Computed values

DFT (r2SCAN) run on BiZr4Te3 (Pmmn), (001) surface (remark: on (001), next to Zr) finished: adsorption energy ΔE_ads of H₂ dissociated into neighboring fragments, calculated with r2SCAN = 0.32 eV
r2SCAN+rVV10 run on Ga₈Te₁₂S₃ (C2/c, monoclinic) finished: formation energy from the elements = -0.45 eV/atom
DFT (r2SCAN) run on Gd₂O₂(CN₂) (P3̄m1, trigonal) finished: mean atomic volume = 14.5 Å^3/atom
DFT (r2SCAN) run on Y₄Ge₂N (I4/mmm, tetragonal), neutral N monovacancy, N-rich finished: formation enthalpy = 3.75 eV
r2SCAN, against HSE06's band edges run on 2H-SiC (P6₃mc, hexagonal), Co interstitial defect finished: EC − ED = 1.04 eV, acceptor level above the VBM = 2.27 eV, distance of the deepest charge transition level from the closer band edge = 1.04 eV
DFT (r2SCAN) run on Rh₆CuIn₅ (Cmmm, orthorhombic) finished: incompressibility = 175 GPa
hybrid DFT (HSE06) run on BaAg₂Te₂ (Pnma, orthorhombic) finished: calculated direct band gap = 1.47 eV, calculated band gap with SOC = 1.31 eV
DFT (r2SCAN) run on SrCo₂Al₉ (P6/mmm, hexagonal), neutral Co monovacancy finished: change in net magnetic moment per vacancy = 0.00 Bohr magnetons
DFT (r2SCAN) run on Hf₅MoSi₄ (P4/m, tetragonal), (121) surface plane (remark: on (121), with the saddle 1.12 eV below the gas) finished: dissociative adsorption barrier of gas-phase H₂O (r2SCAN) = 0.00 eV
DFT (r2SCAN) run on ScNiCu (Cmcm, orthorhombic) finished: formation energy from the elements = -0.35 eV/atom
r2SCAN, at 300 K with vibrations run on hexagonal TaB₂ finished: equilibrium volume at 300 K (r2SCAN + phonons) = 9.22 Å^3/atom; vs measured: volume 8.98 Å³/atom (diffraction)
r2SCAN+rVV10 run on Mg3Hg12FeSe16 (I-43m) finished: formation energy from the elements = -0.45 eV/atom
hybrid DFT (HSE06) run on PbZrO₃ (Amm2, orthorhombic) finished: calculated band gap Eg = 3.70 eV
DFT (r2SCAN) run on Sr₃EuRhO₆ (R3̄c, rhombohedral) finished: formation energy from the elements = -2.65 eV/atom
DFT (r2SCAN) run on Ni₉Ge₄B₂ (I4̄2m, tetragonal) finished: incompressibility = 189 GPa
DFT (r2SCAN) run on La₃AsO₆ (Cmc2₁, orthorhombic) finished: ρ_calc = 5.75 g/cm³, energy relative to competing phases = 43 meV per atom, E_coh per atom = 6.30 eV/atom
DFT (r2SCAN) run on LaGa₆ (P4/nbm, tetragonal) finished: mean atomic volume = 20.3 Å^3/atom
r2SCAN+rVV10 run on Ca2Sb2O7 (Imma), (110) surface finished: semilocal EA = 4.45 eV, semilocal IP = 7.23 eV
r2SCAN+rVV10 run on Rb₂HgSnTe₄ (I4̄2m, tetragonal), (110) surface plane finished: γ_surf = 0.30 J/m²
r2SCAN+rVV10, against HSE06's band edges run on NdSI (R3̄m, rhombohedral), H interstitial defect (remark: 4f levels left out) finished: distance of the deepest charge transition level from the closer band edge = 1.63 eV, EC − ED = 1.63 eV, acceptor level above the VBM = 1.65 eV, ΔE_form(H_i, q = +1) at the VBM = 0.11 eV
r2SCANh run on Ag₂ZnSiS₄ (Pc, monoclinic), neutral S monovacancy finished: change in net magnetic moment per vacancy = 0.00 Bohr magnetons
r2SCAN+rVV10 run on Cd₄Te₃S (P4̄m2, tetragonal) finished: equilibrium crystal shape (ECS) elongation = 1, ECS flatness = 1.03, percentage of total facet area from the dominant form in the equilibrium morphology = 63 %, surface energy weighted by Wulff facet area fractions = 0.39 J/m², E_f of a 5 nm nanoparticle = -0.459 eV/atom, Wulff shape sphericity Ψ = 0.92
DFT (r2SCAN) run on Zr₆ZnIn₅ (Cmmm, orthorhombic), (132) surface plane finished: work function φ = 4.16 eV
hybrid DFT (HSE06) run on beta-TaON (P21/c) finished: calculated direct band gap = 3.38 eV, calculated band gap with SOC = 3.14 eV; vs measured: smallest direct gap 2.67 eV (powder, optical), band gap 2.5 eV (approximate value)
DFT (r2SCAN) run on GdCrO₄ (I4₁/amd, tetragonal) finished: elastic shear modulus = 46 GPa, Young's modulus = 124 GPa
r2SCAN+rVV10 run on Pt₅B₂ (C2/c, monoclinic) finished: elastic shear modulus = 35 GPa, Young's modulus = 99 GPa
r2SCAN+rVV10 run on realgar (As4S4) (P21/c), (10-2) surface finished: γ_surf = 0.19 J/m²
DFT (r2SCAN) run on NbPd2Pt (Pmmn), (102) surface finished: work function φ = 4.73 eV
DFT-PBEsol run on Hf₂Te (C2/m, monoclinic) finished: mean atomic volume = 23.1 Å^3/atom
hybrid DFT (HSE06) run on NiSb2O4 (P42/mbc) finished: calculated direct band gap = 3.13 eV
DFT (r2SCAN) run on CrTi₇(CO₃)₁₆ (P1̄, triclinic), (101̄) surface plane (remark: may be polar) finished: γ_surf = 0.61 J/m²
DFT (r2SCAN) run on Sr23BeHf4O32 (Cm), (001) surface (remark: may be polar) finished: γ_surf = 0.64 J/m²